At the HSE level, CuMnO2 [P-1, No. 2] (+1% [100] uniaxial strain) shows a largest spin moment on one atom of 3.765 μB. In the lab, unstrained CuMnO2 (triclinic low-temperature crednerite (C-1 setting), P-1) shows an ordered moment of 3.03 μB (for Mn, 4 K, neutron powder diffraction).

According to SevenNet-0 (machine-learned potential), Cu7Sn [Fm-3m, No. 225] (remark: without LO-TO splitting) has a highest zone-center phonon frequency of 223 cm-1.

According to r²SCAN, Ag2HgGeS2Se2 [Fmm2, No. 42] has a theoretical band gap of 0.2 eV.

At the GGA-PBEsol level, Sn5S2SeTe2 [R-3m, No. 166] (remark: doubtful: it includes the strain energy of another functional's geometry) shows a formation energy of -0.5 eV/atom.

At the TASK level, AlN [Fm-3m] (+1.5% uniaxial strain along [001]) shows a theoretical band gap of 6.5 eV. As measured, unstrained AlN (wurtzite, P63mc) has a band gap of 6.2 eV (300 K, direct).

At the GGA-PBEsol level, C6H14N2O10 [P-1, No. 2] shows a mean electron effective mass of 4.87 m_e.

At the GGA-PBEsol level, chalcopyrite CuGaS2 [I-42d] (-3.6% biaxial strain in the (110) plane, other dimensions held) shows an energy relative to the unstrained cell of 36.21 meV/atom and a mean in-plane stress, positive in tension of -8.802 GPa.

According to GGA-PBEsol, AuAg4CuSn4 [Pm, No. 6] (+1% (100) biaxial strain) has a volume of 21 Å³/atom.

According to PBE+U, GdAu4In6 [Fddd, No. 70] has a net magnetic moment of 0.0 μB/atom.

According to LDA, Ge4Se3Te [Pm, No. 6] (remark: doubtful: it includes the strain energy of another functional's geometry) has a formation energy of -0.1 eV/atom.

At the rev-vdW-DF2 level, MnRuBr6 [C2/m] shows a net magnetic moment of 0.7 μB/atom.

At the GGA-PBEsol level, Hg3BeS2Se2 [Cmm2, No. 35] shows an onset of strong absorption (10 per μm) of 1.817 eV, a reflectance at 589 nm of 36.21 %, a refractive index at 589 nm of 3.724, a refractive index at 193 nm of 2.187 and an extinction coefficient at 193 nm of 1.669.